Computed values

formula & symmetry & system & functional & remark & magnetic moment [μB/atom] & experiment \\
\hline
YFO & R-3c & - & BEEF-vdW & - & 0.72 & - \\
FePtCu & Imm2 & spins 120° spiral & AM05 & - & 0.00 & - \\
URh2Sn2 & I4/mmm & - & HISS & not the ground state & 0.00 & - \\
dichromium tritelluride & R-3 & - & PBEsol+SOC & - & 1.22 & CrTe1.5 (alloy, P-31c): saturation moment per atom 0.72 μB (5 K, magnetisation isotherm) \\
NiCo$_5$Ge$_3$ & P6$_3$/mcm & - & EV93 & - & 0.25 & - \\
TiMnFeGa & P-43m & - & DFT-PBEsol & - & 0.48 & - \\
GdAgS$_2$ & R-3m & - & ωB97X & - & 1.75 & - \\
CrAlF$_6$ & P4/mmm & moments aligned in the same direction & DD-RSH-CAM & - & 0.38 & - \\